Computed values

PET-OMAD-S (machine-learned potential) run on Tl2In3Br3I2 in C2/m finished: shear modulus (Hill average) = 5.22 GPa, Young's modulus (Hill average) = 14.11 GPa, highest zone-centre vibration of the computed cell = 94.23 cm⁻¹, energy of mixing from Tl5Br3I2 and In5Br3I2 in the C2/m structure = 1.151 meV/atom, Poisson's ratio (Hill average) = 0.352, longitudinal speed of sound in a polycrystal = 2.015 km/s
LDA run on trigonal Ge4S5Te3 in P3m1 finished: volume = 21 Å³/atom
r²SCAN+SOC run on monoclinic Ag2NaInBr4 in P2/m, using the K2NaInBr4 cell parameters finished: calculated smallest direct gap = 2.706 eV
HSE06 run on hexagonal TaNi5 in P-62m, uniaxially strained by -4.5% along [0001], zero transverse strain finished: density of states within about 0.2 eV of the Fermi level = 0.436 states/eV per atom, energy relative to the unstrained cell = 31.04 meV/atom, uniaxial stress, positive in tension = -20.66 GPa
r²SCAN+D3(BJ)-ATM run on orthorhombic FrCs3I4 in Cmmm finished: calculated smallest direct gap = 4.417 eV
LDA run on trigonal MoCl6 in P-31m (remark: without LO-TO splitting) finished: top optical phonon = 399 cm-1
HSE06 run on tetragonal InAl4PSb4 in I-4 finished: lattice constant a = 9.618 Å, lattice constant c = 6.094 Å, density = 4.364 g/cm³, mean distance to the nearest neighbour = 2.552 Å
r2SCAN run on Cd5SSe2Te2 in I4mm finished: density = 6.679 g/cm³, mean distance to the nearest neighbour = 2.741 Å, lattice constant a = 4.067 Å, lattice constant c = 30.28 Å, mean distance from the Cd site to its 6 nearest neighbours = 2.938 Å
AFQMC run on zincblende BP in F-43m finished: cohesive energy = 5.260 eV/atom; vs observed: cohesive energy = 5.04 eV per atom (heats of formation)
PET-OMat-S (machine-learned potential) run on tetragonal CuAgMnSiTe4 in I-4 finished: bulk modulus = 45 GPa
B1WC run on monoclinic MgZnHfTiN4 in P2/m, ε_biax = +2.4% in the (001) plane, all other strains zero finished: calculated smallest direct gap = 1.867 eV
DD-r²SCANH run on orthorhombic GaS in Pnnm finished: calculated band gap = 3.0 eV; vs observed: GaS (P63/mmc): band gap = 2.5 eV
PBE0 run on cubic MnZrF6, (001) in-plane biaxial strain of +1% finished: calculated band gap = 6.6 eV
MACE-MPA-0 (machine-learned potential) run on cubic TiN in Pm-3m finished: volume = 12 Å³/atom; vs observed: TiN (Fm-3m): volume = 9.49 Å³/atom (diffraction)
r2SCAN run on monoclinic VWPt2 in C2/m finished: density of states within about 0.4 eV of the Fermi level = 0.713 states/eV per atom
TPSS run on M'-type LuTaO4 (remark: doubtful: it includes the strain energy of another functional's geometry) finished: energy relative to the C2/c structure = -4.14 meV/atom
PBEsol+DMFT run on Mg2Rh in C2/m finished: largest lasting moment of a d shell in the paramagnet = 0.003 μB, largest instantaneous moment of a d shell = 0.928 μB, mass enhancement of the quasiparticles = 1.040
optPBE-vdW run on Na2ScInBr6 in R3 finished: volume = 32 Å³/atom
LDA run on Mg2ScIn in P4/mmm finished: density of states within about 0.2 eV of the Fermi level = 0.586 states/eV per atom, mean Fermi velocity = 5.391 10⁵ m/s
HSE06 run on tetragonal MgAl2Se4 in I-4 finished: mean electron mass = 0.24 m_e
WC run on rhombohedral AuAgCl6 in R-3 finished: energy of formation = -0.4 eV/atom
HSE06+D3 run on SeS3 in P1 finished: calculated band gap = 2.6 eV
PBEsol run on monoclinic In3Ga3Sb2P4 in Cm (remark: without LO-TO splitting) finished: top optical phonon = 341 cm-1
HSE06 run on trigonal RbNaTeCl6 in P312 finished: calculated smallest direct gap = 3.981 eV
PBEsol run on monoclinic BaBi5 in C2/m finished: lattice constant a = 8.700 Å, lattice constant b = 11.13 Å, lattice constant c = 5.042 Å, density = 9.832 g/cm³, mean distance to the nearest neighbour = 3.238 Å, mean distance from Ba to its 14 nearest neighbours = 3.781 Å
PET-OMat-S (machine-learned potential) run on orthorhombic TaIrSi2 in Pmc21 finished: volume = 15 Å³/atom
r2SCAN run on wurtzite SiGe in P63mc, +3.6% shear strain between [11-20] and [0001] finished: energy relative to the unstrained cell = 4.367 meV/atom, shear stress = 1.823 GPa
SCAN+rVV10 run on rhombohedral LiMgP in R-3m finished: energy of formation = -0.9 eV/atom
r²SCAN-L run on tetragonal K2CdSiSe4 in I-4 finished: volume = 30 Å³/atom
SCAN run on tetragonal HfNbO4 in I-4m2 finished: energy of formation = -3.2 eV/atom
PBEsol run on TiNbGeC in P-6m2 finished: energy of formation = -0.8 eV/atom
HSE06 run on Ni2GeSi in Pmc21 finished: calculated band gap = 0.0 eV